Calculated properties

Crystal, Space group, System, Theory, Remark, Result, measured
3R-NbSe2, #160, "2D sheet, thickness 1 layer", optB86b-vdW, -, vacuum work function 5.7 eV, NbSe2 (P63/mmc): work function 5.9 eV
Co6MgSi5Ge, #187, -, PBEsol, -, mass density 6.421 g cm⁻³; mean nearest-neighbor separation 2.344 Å; cell length a 4.868 Å; c 7.448 Å; mean bond length at the Ge site for 6-fold coordination 2.358 Å; mean bond length at the Si site for 6-fold coordination 2.397 Å, -
Zn4Ge2SnSiN8, P1, -, PBEsol, -, computed E_gap 1.5 eV, -
ordered Hf0.25Ti0.75Si, #6, -, PBEsol, -, electronic density of states near the Fermi level (within about 0.4 eV) 0.379 states/eV per atom, -
Sc3Lu2N5, #71, "(010) facet, 4.6 Å slab", PBE, -, mean nearest-neighbor separation 2.156 Å; vertical distance between the film's topmost and bottommost nuclei 2.498 Å; shortest nearest-neighbor distance 2.123 Å, -
LuY2Bi3O9, #157, -, SevenNet-0 (machine-learned potential), -, volume per atom 15 Å³ per atom, -
Na2TiMoO6, R3, -, revPBE, -, electron band mass 1.13 m0, -
AlNaSi2O6 jadeite, -, "point defect V(Al)^{0}, pure-element reservoirs, 40-atom supercell", PBEsol+D3(BJ), doubtful: it includes the strain energy of another functional's geometry, E_form 13.6 eV, -
Zr6CN5, P-3m1, -, PBEsol, -, electronic density of states near the Fermi level (within about 0.4 eV) 0.300 states/eV per atom, -
ReLiSrBaO6, #216, -, SevenNet-l3i5 (machine-learned potential), -, volume per atom 13 Å³ per atom, -
TiN, -, "point defect V(N)^{0}, Ti-rich limit, 32-atom supercell", PET-MAD-S 1.6 (machine-learned potential), -, E_form -1.4 eV, -
HgZnS2, P3m1, "(11-20) surface, 3.9 Å film", PBEsol, -, E_surf 0.2 J m-2, -
BiSb3SeTe5, #8, "(010) facet, 6.4 Å slab", PBE, -, IP 4.4 eV, -
Ta2NbC3, P-3m1, "Sn substituting for Nb, 1 in 4", PET-MAD-S 1.6 (machine-learned potential), -, substitutional energy 4.7 eV, -
GaReBe4, #216, "point defect Cd(Ga), site fraction 1/4", PBEsol, -, cell length a 6.217 Å; average distance from the dopant site to its 16 nearest neighbors 2.650 Å, -
Al6MoTi, #12, "(010) facet, 7.6 Å slab", PBE, -, E_surf 1.8 J m-2, -